LAK predicts that cubic double perovskite MgSr2TeO6 has an atomic volume of 12.6 Å3/atom.
DFT (PBEsol) gives ordered In0.5Al0.5P0.5Sb0.5 (space group R3m) (uniaxial strain ε = -1% along [11-20]) a calculated energy gap of 0.00 eV.
DFT-LDA gives hexagonal BN (at 1.5 gigapascals) a calculated energy gap of 3.19 eV. In experiments on BN (hexagonal, P63/mmc) at ambient pressure, the band gap is 5.95 eV (single crystal, direct).
r2SCAN+D3(BJ) gives In5GaN6 (indium gallium nitride) (space group P3m1) (remark: doubtful: it includes the strain energy of another functional's geometry) a ΔHf of -0.17 eV per atom.
r2SCAN meta-GGA gives Cd3SSeTe (space group P3m1) an atomic volume of 29.5 Å3/atom.
PBE+D3(BJ) predicts that demicheleite-(Cl) (BiSCl) (space group Pnma) has a distance from sulfur to the furthest atom in its first coordination sphere of 2.717 Å.
PBEsol+D3 predicts that a free-standing 2D crystal of GaSe (gallium selenide) (ε_biax = +0.75% in plane) has an E_strain of 0.792 meV/atom and a mean in-plane stress (σxx + σyy)/2 (negative in compression) of 0.704 N/m.
DFT-LDA predicts that rock-salt ZnO (+4.5% (001) biaxial strain, out-of-plane dimension fixed) has an E_strain of 48.37 meV/atom and a mean in-plane stress (negative in compression) of 16.15 GPa.
MACE-MPA-0 (machine-learned potential) gives LaAlNb2O8 (lanthanum aluminum niobium oxide) (space group Cm) (remark: doubtful: it relaxed to a cell whose proportions differ from the given one's by over 8%; without LO-TO splitting) a highest optical phonon frequency at Γ of 878 cm^-1.
r2SCAN meta-GGA predicts that a free-standing 2D crystal of SnSSe has an in-plane ⟨Y2D⟩ of 68.68 N/m.
DFT (PBE) predicts that C15 ZrFe2 has a density of states within about 0.2 eV of the Fermi energy of 0.819 states/eV per atom, a spin polarization near EF of -15.58 % and a largest local magnetic moment (spin contribution) of 1.786 Bohr magnetons. Experimentally, ZrFe2 (Fd-3m) has an ordered moment of 1.56 μB (MgCu2 type, for Fe).
DFT (PBEsol) gives Al3As3N8 (space group Pm) a crystallographic density Dx of 4.187 g/cm3, a mean NN distance of 1.807 Å, an a of 7.545 Å, a unit cell dimension b of 3.070 Å, a c lattice constant of 7.985 Å and a ∠(a, c) of the conventional cell of 116.4 °.
DFT (PBE) gives PdNiSi (palladium nickel silicide) (space group F-43m) an atomic volume of 14.6 Å3/atom.
revPBE+D3(BJ) predicts that Si3P4 (space group I-43d) (remark: doubtful: it includes the strain energy of another functional's geometry) has a ΔHf of 0.04 eV per atom.
DFT (PBE) gives ordered In0.5Ga0.5Sb0.5As0.5 (space group R3m) a ΔHf of -0.13 eV per atom.
rev-vdW-DF2 gives Si4C3Ge (space group P3m1) a ΔHf of 0.03 eV per atom.
DFT (PBEsol) predicts that the Pt-Cu-Sn compound PtCuSn2 (space group P-3m1) has a density of states within about 0.2 eV of the Fermi energy of 0.364 states/eV per atom and an average Fermi velocity of 9.166 10⁵ m/s.
WC+SOC predicts that the Ca-Mn-Pb compound CaMnPb (space group P4/nmm) (remark: not the ground state) has a total magnetic moment per atom of 1.28 μB/atom.
PBE+D3(BJ) predicts that ordered Bi2SbTe2.5Se0.5 (space group P3m1) (+1% (0001) biaxial strain) has an atomic volume of 32.3 Å3/atom.
r2SCAN meta-GGA gives Fe3GaC (space group Pm-3m) (spins alternating (111) planes) a total magnetic moment per atom of 0.00 μB/atom.
DFT (PBE) gives Zr3Ni3Sb4 (zirconium nickel antimonide) (space group I-43d) an a of 9.124 Å. Experimentally, it has a = 9.066 Å (Guinier powder X-ray diffraction).
HSE06 hybrid DFT gives ordered In0.5Ga0.5P (space group P-4m2) (cell parameters taken from InGaAs2) a calculated energy gap of 1.29 eV. In the lab, unstrained In0.5Ga0.5P (alloy, F-43m) shows a band gap of 1.9 eV (295 K).
WC gives TiO2 (titanium oxide) (space group P42/nmc) a calculated energy gap of 2.37 eV. In experiments on TiO2 (phase not stated), the band gap is 3.03 eV (0 K, direct).
PBEsol+U gives ordered Mg2Hf0.5Ti0.5S4 (space group P2221) a hole effective mass mh* harmonically averaged over directions of 0.770 m_e.
r2SCAN meta-GGA gives Ga2MoO6 (gallium molybdenum oxide) (space group P42/mnm) an atomic volume of 10.3 Å3/atom.
DFT (PBEsol) gives ordered PbZr0.5Ti0.5O3 (space group P4/mmm) an atomic volume of 13.1 Å3/atom.
Stillinger-Weber (force field) gives Cd3HgZnSe5 (space group Cc) a polycrystalline transverse sound velocity of 2.137 km s⁻¹ and a θD from elastic constants of 237.1 K.
DFT-LDA predicts that GeSiO4 (space group C2) (at 3 GPa) has an electron effective mass of 0.56 m_e.
PBEsol+D3 predicts that CsCdI2Br (space group Pmmm) (+2.4% uniaxial strain along [010]) (remark: without LO-TO splitting) has a highest optical phonon frequency at Γ of 137 cm^-1.
PBE+D3(BJ) predicts that ordered SnS1.5Se0.5 (space group Cm) (ordering with Cm symmetry, 38% of pairs unlike) has a ΔHf of -0.50 eV per atom.
SevenNet-0 (machine-learned potential) gives SrMg2CO (space group P3m1) (-2.4% (10-10) biaxial strain) an atomic volume of 15.5 Å3/atom.
DFT (PBE) gives Ca2NiH4 (calcium nickel hydride) (space group Cmmm) (remark: doubtful: it includes the strain energy of another functional's geometry) a ΔHf of -0.39 eV per atom.